Simulation summary

rhombohedral lanthanum aluminate in #167 by HSE12s -> calculated E<sub>g</sub> 5.57 eV; vs experimental value: band gap 5.6 eV (perovskite)
MnPd5P in P4/mmm by r2SCAN meta-GGA -> total magnetic moment per atom 0.66 μB per atom; vs experimental value: saturation moment per atom 0.5714 μB (anti-CeCoIn5-type tetragonal, powder, 2 K, isothermal magnetization)
PbZn<sub>7</sub>S<sub>7</sub>Se in #156 by mTASK -> calculated E<sub>g</sub> 1.29 eV
Li<sub>7</sub>Cu in #69 by r2SCAN meta-GGA -> density 1.325 g/cm³, average nearest-neighbor distance 2.759 Å, lattice constant a 5.911 Å, lattice parameter b 8.000 Å, lattice parameter c 11.88 Å, average distance from the Li site to its 12 nearest neighbors 2.934 Å
MnAlSbS in #160 by PET-OMat-S (machine-learned potential) (remark: not the ground state) -> bulk modulus 48 GPa
CrBrI<sub>2</sub> in #40 by PBEsol+SOC (remark: not the ground state) -> calculated E<sub>g</sub> 0.76 eV
LuCuSn<sub>2</sub> in #129 by r2SCAN+rVV10+SOC (remark: doubtful) -> DOS within ~0.2 eV of E<sub>F</sub> 0.353 states/eV per atom
CuMoO<sub>4</sub> (copper molybdate) in #63, +1.6% uniaxial strain along [100] by HSE03 -> calculated E<sub>g</sub> 3.16 eV
Cs<sub>2</sub>CrF<sub>4</sub> in #139 by HSEsol (remark: not the ground state) -> total magnetic moment per atom 0.00 μB per atom
Y<sub>6</sub>As<sub>5</sub>S in #12, +3% biaxial strain in the (001) plane by DFT-LDA -> DOS within ~0.4 eV of E<sub>F</sub> 0.186 states/eV per atom
BaFeSO<sub>6</sub> in #149 by PBEsol+DMFT -> largest long-lived d-shell local moment in the paramagnetic state 2.052 Bohr magnetons, largest unscreened (instantaneous) d-shell local moment 2.350 Bohr magnetons
NaCaLuH<sub>6</sub> in #174, +1.6% biaxial strain in the (11-20) plane by DFT (PBEsol) -> electron band mass 1.06 m0
IrCoCu2Al6 in P3m1 by DFT (PBEsol) -> DOS within ~0.4 eV of E<sub>F</sub> 0.286 states/eV per atom
Ge<sub>2</sub>SiN<sub>4</sub> in #122, -2% uniaxial strain along [001] by DFT (PBEsol) -> atomic volume 10.6 Å³/atom
WAlS<sub>4</sub> in #65 by DFT-LDA (remark: doubtful: it includes the strain energy of another functional's geometry) -> formation energy from the elements -0.72 eV per atom
Ag4Mg5Tl in P4/mmm, +1.5% biaxial strain in the (001) plane by PET-OMat-S (machine-learned potential) -> elastic strain energy 1.835 meV atom⁻¹, mean in-plane stress (negative in compression) 0.971 GPa